Simulation summary

Task: estimate the SevenNet-0 (machine-learned potential) result for SnSiO4 (#5).
Answer: arithmetic mean of the Voigt and Reuss shear moduli 8.78 GPa, isotropic Young's modulus in the Voigt–Reuss–Hill (VRH) scheme 23.14 GPa, polycrystalline Poisson's ratio ν (Hill average) 0.317, longitudinal wave speed c_L in a polycrystal 3.301 km s⁻¹, S-wave velocity of the polycrystalline material 1.708 km s⁻¹ and θ_D^el 211.9 K

Experimentally, TiSe2 (P-3m1) has a C33 of 39 GPa (trigonal, single crystal, inelastic neutron scattering) and a C44 of 14.3 GPa.
Q: What does LDA give for 1T-TiSe2?
A: The stiffness matrix element C13 is 22.14 GPa, the stiffness matrix element C33 is 71.85 GPa, the stiffness matrix element C44 is 22.78 GPa and the polycrystalline Poisson's ratio ν (Hill average) is 0.232.

Q: What does PBEsol give for HfSnZr2O6S2 (Fmm2)?
A: The cell volume per atom is 14.5 Å³ per atom.

Q: What does PBEsol give for Mg2AsI (#156) (biaxial ε_∥ = -0.75%, (10-10) plane)?
A: The cell volume per atom is 26.1 Å³ per atom.

Task: estimate the HSE06@PBE result for AlGa2P3O12 (#5) (under uniaxial strain of +3% in the [010] direction).
Answer: theoretical smallest valence-to-conduction band gap at the same k-point 6.609 eV

Q: What does PBEsol give for SnGeSi4N8 (#6) (uniaxially strained by +3% along [001], zero transverse strain)?
A: The average nearest-neighbor distance is 1.776 Å, the minimum first-shell distance around N is 1.710 Å and the largest N–ligand distance in the first coordination shell is 2.017 Å.

Q: What does PBEsol give for ScInN2 (#166) (under uniaxial strain of -1.5% in the [0001] direction)?
A: The strain energy is 2.667 meV atom⁻¹ and the tension-positive uniaxial stress is -4.722 GPa.

Task: estimate the LDA result for Hf2Ag (#139).
Answer: lowest optical phonon frequency at Γ (imaginary shown as negative) 111.7 cm⁻¹